formula; space group; observed; method; volume [Å³ per atom]
monoclinic Ga2Al2Sb3As; C2, No. 5; -; r2SCANh; 27.2
RbErMgBr6; P312; -; r2SCAN+rVV10; 35.1
tetragonal TlCu2S2; I4/mmm, No. 139; volume 19.09 Å³/atom (diffraction); r2SCAN+rVV10; 18.7
orthorhombic LiB4; Immm, No. 71; -; DFT (r2SCAN); 7.0
triclinic Sn8Si4TeSe5S10; P1, No. 1; -; r2SCAN+rVV10; 25.8
orthorhombic AlSiP3; Pnma, No. 62; volume 17.61 Å³/atom (diffraction); DFT (r2SCAN); 17.8
Rb2K4O; P-6m2; -; DFT (r2SCAN); 68.1
tetragonal Zn2AuInTe4; I-42m, No. 121; -; DFT (r2SCAN); 30.9
tetragonal iron germanium sulfide; P-42m, No. 111; -; DFT (r2SCAN); 20.5
orthorhombic PbHfO4; P2_12_12, No. 18; -; hybrid DFT (HSE06); 12.8
triclinic Na6CaPdSc2O8; P-1, No. 2; -; r2SCAN+rVV10; 13.0
tetragonal YTiOF5; I4mm, No. 107; -; DFT (r2SCAN); 17.2
monoclinic Ge2SiAs3; C2/m, No. 12; -; r2SCAN+rVV10; 23.4
orthorhombic TiNbGe4; F222, No. 22; -; DFT (r2SCAN); 16.0
orthorhombic CaGa2N2; Pnnm, No. 58; -; DFT (r2SCAN); 13.5
orthorhombic Sr2LaO3; Immm, No. 71; -; r2SCAN+rVV10; 16.9
silver indium telluride chalcopyrite; -; volume 33.02 Å³/atom (diffraction); HSEsol; 32.8
tetragonal BaReOsB2; I-4m2, No. 119; -; DFT (r2SCAN); 18.7
HfPt15In2Sn2; P4/mmm; -; DFT (r2SCAN); 16.2
tetragonal CdSb2; P4_12_12, No. 92; -; r2SCAN+rVV10; 35.3
tetragonal BaPd2Al2; P4/nmm, No. 129; -; DFT (r2SCAN); 21.6
In2Se3; P63mc; In2Se3 (R-3m): volume 27.85 Å³/atom (diffraction); DFT (r2SCAN); 26.6
monoclinic Ti5C4H; C2/m, No. 12; -; DFT (r2SCAN); 10.1
hexagonal Sc2Tc3Ru; P6_3/mmc, No. 194; -; DFT (r2SCAN); 16.6